Calculated properties

When Zr₅Al₂C₂N [#166] is calculated with GGA-PBEsol, the volume is 15.9 Å³ per atom.
When CsBrF₆ [#166] (-1.5% axial strain in the [0001] direction) is calculated with PET-MAD-S 1.6+D3(BJ) (machine-learned potential), the volume is 17.8 Å³ per atom. Experiment gives unstrained CsBrF6 (R-3) a volume of 17.48 Å³/atom (diffraction).
When Ga₂AlPS₃ [#8] is calculated with r²SCAN, the mean electron effective mass is 0.31 electron masses.
We ran SOGGA11 on Cu₂GaMnSe₄ [#42] and found that its net magnetic moment is 0.50 μB per atom.
When C₂H₇N₃S₂ [#2] is calculated with r²SCAN (remark: doubtful), the hole mass (harmonic mean over directions) is 3.838 m_e.
When ZrVSe4 [P2/m] is calculated with rev-vdW-DF2, the density of states within about 0.2 eV of the Fermi level is 0.540 states/eV per atom, the spin polarisation near the Fermi level is 71.07 % and the largest spin moment on one atom is 1.170 μB.
When TiPt2S2Se4 [P-3m1] (+2% biaxial strain in the (0001) plane) is calculated with GFN1-xTB (tight binding) (remark: doubtful: it relaxed to a cell whose proportions differ from the given one's by over 8%), the volume is 18.4 Å³ per atom.
We ran SOGGA11 on FeB₂ [#191] (remark: doubtful: it relaxed to a cell whose proportions differ from the given one's by over 8%) and found that its net magnetic moment is 0.82 μB per atom.
When CsCl-type YAs is calculated with GGA-PBEsol, the formation energy is -1.11 eV per atom. In experiments on YAs (NaCl structure, Fm-3m), the formation enthalpy is -77.4 kcal/mol, or -1.68 eV/atom.
When AgAuSn [F-43m] is calculated with HSE, the calculated band gap is 0.00 eV.
When Na₃CrH₆ [#12] is calculated with HSE, the calculated band gap is 4.50 eV.
We ran optPBE-vdW on Fe₁₄CoGa [#65] and found that its density of states within about 0.4 eV of the Fermi level is 0.913 states/eV per atom, its spin polarisation near the Fermi level is 6.77 % and its largest spin moment on one atom is 2.246 μB.